{"compound": "chalcopyrite MgP2Sn", "method": "DD-r2SCANH with spin-orbit coupling", "calculated Eg [eV]": 2.40}
{"compound": "CrF4Mn", "space_group": "C2/m, monoclinic", "method": "r²SCAN", "E_form [eV per atom]": -2.79}
{"compound": "Ag2GeTe3", "space_group": "Cmc21, orthorhombic", "method": "r2SCAN+rVV10", "calculated Eg [eV]": 0.31, "observed": "Ag2GeTe3 (phase not stated): band gap = 0.25 eV (thermal gap, transport)"}
{"compound": "K2SiF6", "space_group": "P-3m1", "method": "r²SCAN", "calculated Eg [eV]": 8.67, "observed": "K2SiF6 (Fm-3m): optical gap = 9.6 eV (powder, 7.3 K, exciton peak in synchrotron VUV luminescence excitation spectrum)"}
{"compound": "cubic elpasolite F6LuNaRb2", "method": "HSE", "calculated smallest direct gap [eV]": 8.76}
{"compound": "O12Re3Y", "space_group": "P63/m, hexagonal", "method": "HSE", "E_form [eV per atom]": -1.96, "observed": "O12Re3Y (phase not stated): formation enthalpy = -701.9 kcal/mol, or -1.902 eV/atom (298 K)"}
{"compound": "Bi3ISb2Te4", "space_group": "R3m, rhombohedral", "method": "r2SCAN+D4", "net magnetization [Bohr magnetons per atom]": 0.00}
{"compound": "BaF4Pt", "space_group": "I4/mcm, tetragonal", "method": "r²SCAN", "ε∞ (r2SCAN)": 2.67}
{"compound": "SrFe(SO4)2", "space_group": "P-1", "method": "PBEsol+U+V", "d-state share of the valence band edge calculated with PBEsol+U+V [%]": 11, "average linear-response Hubbard U [eV]": 8.03, "average intersite interaction V with the ligands from linear-response theory [eV]": 1.36}
{"compound": "Th3SbO6", "space_group": "R3m", "method": "HSE", "calculated smallest direct gap [eV]": 2.69}
{"compound": "Hf5Ge3Te4", "space_group": "P-3m1", "method": "r2SCAN+rVV10", "net magnetization [Bohr magnetons per atom]": 0.00}
{"compound": "zinc-blende CdTe", "space_group": "F-43m, cubic", "method": "r2SCAN+D4", "negative of the reaction energy for O2 uptake [eV per molecule]": 3.54, "first-step O2 uptake by mass [%]": 20.0}